DFT results

r²SCAN+U run on orthorhombic CsAlO2 (space group Cmce, no. 64) finished: net moment = 0.00 μB per atom
hybrid DFT (HSE06) run on rhombohedral Y2O3 (space group R-3c, no. 167) finished: calculated least direct gap = 6.16 eV, calculated band gap with spin-orbit coupling = 6.05 eV [measured: Y2O3 (Ia-3): band gap 5.6 eV (approximate value), optical gap 5.61 eV (polycrystal, Tauc analysis of the UV absorption edge)]
r²SCAN+rVV10 run on monoclinic NaCuAl2Te4 (space group Pc, no. 7) finished: largest acousto-optic figure of merit for longitudinal sound = 10.36 10⁻¹⁵ s³/kg, largest Brillouin figure n⁷p²/ρv = 245.5 10⁻⁹ m² s/kg, change of the mean refractive index with pressure = 2.67 10⁻³ per GPa, largest stress-optic coefficient = 47.8 per TPa
r²SCAN+rVV10 run on orthorhombic Sr11Sb10 (space group Immm, no. 71) finished: density = 5.07 g/cm³, cohesive energy = 3.55 eV/atom, states at Fermi level = 0.083 per eV per atom
Boltzmann equation in PET-MAD, on a structure that the potential relaxed and DFT didn't run on MgZn2As2 (space group P42/nmc), temperature: 300 finished: share of the lattice thermal conductivity that is tunnelling between modes at 300 K by the Boltzmann equation in a learned potential = 35.08 %, share of the heat-carrying phonons' scattering that is by four-phonon collisions at 300 K by the Boltzmann equation in a learned potential = 17.2 %, free path beyond which half of the heat is carried at 300 K by the Boltzmann equation in a learned potential = 12.8 nm, lattice thermal conductivity along a at 300 K by the Boltzmann equation in a learned potential = 0.98 W/(m K), lattice thermal conductivity along b at 300 K by the Boltzmann equation in a learned potential = 0.98 W/(m K), lattice thermal conductivity along c at 300 K by the Boltzmann equation in a learned potential = 0.85 W/(m K)
DFT (r2SCAN) run on monoclinic CsPbSb (space group C2/m, no. 12) finished: calculated band gap = 0.00 eV
Boltzmann equation in PET-MAD, on a structure that the potential relaxed and DFT didn't run on monoclinic Cs4BaScB2AsO10 (space group P21, no. 4), temperature: 300 finished: mean width of the phonons, as a share of their frequency, at 300 K by the Boltzmann equation in a learned potential = 10.31 %
DFT-PBEsol run on monoclinic Li3NiIr5Zn (space group Cm, no. 8) finished: shear modulus = 81 GPa, Young's modulus = 211 GPa
isotropic Eliashberg theory in PBEsol run on hexagonal Ti3NbN4 (space group P63/mmc, no. 194) finished: superconducting temperature by isotropic Eliashberg theory = 12.1 K
DFT (r2SCAN) run on BP3O6N2 (space group C2) finished: net moment = 0.00 μB per atom
DFT (r2SCAN) run on tetragonal NaMgPb (space group P4/nmm, no. 129) finished: volume = 27.9 Å³ per atom
HSE06 with independent particles run on cubic KBaInMoO6 (space group F-43m, no. 216), wavelength: 248 finished: absorption coefficient at 248 nm on HSE06's bands = 57.28 per μm, electronic permittivity by independent particles on HSE06's bands = 4.57, Abbe number on HSE06's bands = 18.2